DFT results

PBEsol gives InAl₃N₃As in No. 160 (+1.5% biaxial strain in the (0001) plane, other dimensions held) a density of states within about 0.2 eV of the Fermi level of 0.149 states/eV per atom, an energy relative to the unstrained cell of 4.764 meV/atom and a mean in-plane stress, positive in tension of 3.419 GPa.

r2SCAN predicts that BSi₂As in No. 122 (at 4.5 GPa) (remark: without LO-TO splitting) has a highest zone-center phonon of 791 cm⁻¹.

PBEsol predicts that ZnP2 in P63/mmc has a volume of 15 Å³ per atom. Measurements on ZnP2 (P43212) find a volume of 19.82 Å³/atom (diffraction).

HSE06 predicts that ScInN2 in C2/m (+1.2% uniaxial strain along [001]) has a calculated band gap of 2.6 eV.

PET-MAD-S 1.6 (machine-learned potential) predicts that HfZrTa₂Si₂ in No. 8 has a bulk modulus of 152 GPa.

PET-OMAD-S (machine-learned potential) gives hexagonal La₂O₃ (remark: doubtful: it relaxed to a cell whose proportions differ from the given one's by over 8%) a lowest optical phonon at the zone centre (negative if imaginary) of 116.2 cm⁻¹.

HSE06 predicts that Y₂O in No. 186 has a volume of 20 Å³ per atom.

B1WC predicts that chalcopyrite LiInTe₂ in No. 122 has a calculated band gap of 2.2 eV. In experiments on it, the band gap is 1.46 eV (chalcopyrite).

r2SCAN gives CdZn₄Se₃Te₂ in No. 44 a volume of 26 Å³ per atom.

optB88-vdW predicts that VHfCN in No. 109 (remark: doubtful: it includes the strain energy of another functional's geometry) has a formation energy of -1.2 eV per atom.

PET-MAD-S 1.6 (machine-learned potential) predicts that NaLiAgAs in No. 216 has a longitudinal speed of sound in a polycrystal of 3.702 km/s, a transverse speed of sound in a polycrystal of 1.829 km/s and an elastic Debye temperature of 234.8 K.

LDA predicts that wurtzite HgS has a volume of 25 Å³ per atom. In experiments on HgS (F-43m), the volume is 25.05 Å³/atom (diffraction).

RPA@PBEsol gives Ni₂AlSi₂ in No. 164 (remark: doubtful: it includes the strain energy of another functional's geometry) a formation energy of -0.3 eV per atom.

MACE-MPA-0 (machine-learned potential) predicts that ZnPtAl₅ in No. 123 has a shear modulus (Hill average) of 17.35 GPa, a Young's modulus (Hill average) of 48.99 GPa, an elastic constant C11 of 129.8 GPa, an elastic constant C12 of 71.39 GPa, an elastic constant C13 of 76.36 GPa and an elastic constant C33 of 129.6 GPa.

r2SCAN+rVV10 gives Sn₂PtS₆ in No. 164 a formation energy of -0.6 eV per atom.

RPA@PBEsol predicts that ScIrFeGa in No. 216 (remark: doubtful: it includes the strain energy of another functional's geometry) has a formation energy of -0.5 eV per atom.

r2SCAN gives B5N2P2As in Imm2 (remark: doubtful) a static dielectric constant of 12.

HSE06 gives Nb3CrMo4 in P4/mmm (on the lattice of Nb3TiMo4) a calculated band gap of 0.0 eV.

HSE06 gives Sb₂Al₂N₃P in No. 156 a calculated band gap of 0.0 eV.

MS0 predicts that TiWSi in No. 107 has a formation energy of -0.2 eV per atom.

DD-RSH-CAM gives RbKCa₂Sb₂ in No. 99 a calculated smallest direct gap of 2.497 eV.

MS2 gives MgAg₂GeO₄ in No. 82 (remark: doubtful: it includes the strain energy of another functional's geometry) a formation energy of -1.4 eV per atom.

r2SCAN predicts that AgZnAlTe₃ in No. 8 has a volume of 30 Å³ per atom.

SCAN+rVV10 predicts that Ca₃BPO₃ in No. 194 (remark: doubtful) has an electron effective mass of 0.90 electron masses.

r2SCAN gives Cd₃S₂Te in No. 119 a calculated band gap of 1.0 eV.

BLYP gives LaAuZnAl₂ in No. 119 a density of states within about 0.2 eV of the Fermi level of 0.443 states/eV per atom.

SevenNet-l3i5 (machine-learned potential) predicts that ZnHgTe₂ in No. 156 (+1.5% biaxial strain in the (11-20) plane) (remark: without LO-TO splitting) has a highest zone-center phonon of 158 cm⁻¹.

r2SCAN+SOC predicts that ZrIr₂Zn in No. 123 (-0.75% biaxial strain in the (110) plane) has a volume of 15 Å³ per atom.

PBEsol gives Zr₄P₃N in No. 221 a volume of 17 Å³ per atom.

WC predicts that YScIn₂N₄ in No. 119 (remark: doubtful: it includes the strain energy of another functional's geometry) has a formation energy of -1.1 eV per atom.

LDA+SOC predicts that TiSnS₂Se₂ in No. 164 (at 6 GPa) has a density of states within about 0.2 eV of the Fermi level of 0.201 states/eV per atom.

rVV10 predicts that LaTiNO₂ in No. 24 has a calculated band gap of 1.3 eV.